We ran vdW-DF-cx on Zr2Ta2TiSe10 (zirconium tantalum titanium selenide) (P3m1, trigonal) and found that its DOS within ~0.4 eV of E_F is 0.378 states/eV per atom.
We ran DFT (LDA) on W3AlC2 (tungsten aluminum carbide) (P63/mmc, hexagonal) (+1.5% equibiaxial strain in (0001)) and found that its a-axis length is 3.064 Å, its unit-cell edge length c is 18.09 Å, its calculated density is 13.61 g cm⁻³, its mean distance to the closest neighbouring atom is 2.217 Å, its shortest W nearest-neighbour distance is 2.085 Å and its longest center-to-vertex distance in the W coordination polyhedron is 2.174 Å.
We ran DFT-HSE06 on LaTaO4 (lanthanum tantalum oxide) (P-4m2, tetragonal) and found that its theoretical smallest direct gap is 4.148 eV.
We ran DFT-PBE on YSc2N3 (yttrium scandium nitride) (P-3m1, trigonal) and found that its volume is 13 A^3/atom.
We ran DFT-PBEsol on ordered Ge2.5Sn0.5N4 (I-4, tetragonal) and found that its min. optical phonon freq. at Γ (imag. as negative) is 104.0 cm⁻¹, its mean electronic dielectric constant ε_∞ is 6.137 and its n_∞ (orientational average) is 2.477.
We ran HSE03 on NaSr2LaTi4O12 (P-42m, tetragonal) (-0.8% equibiaxial strain in (001)) and found that its theoretical band-gap energy is 3.1 eV.
We ran DFT-PBEsol on palmierite-type Sr3P2O8 and found that its compression modulus is 95 GPa. Measurements on Sr3P2O8 (R-3m) find a bulk modulus of 89.5 GPa (powder, room-temperature synchrotron XRD in multianvil press to 20 GPa).
When NbNBr (Pmn21) (on the lattice of NbNCl) is calculated with r2SCAN+D3(BJ), the theoretical band-gap energy is 0.0 eV.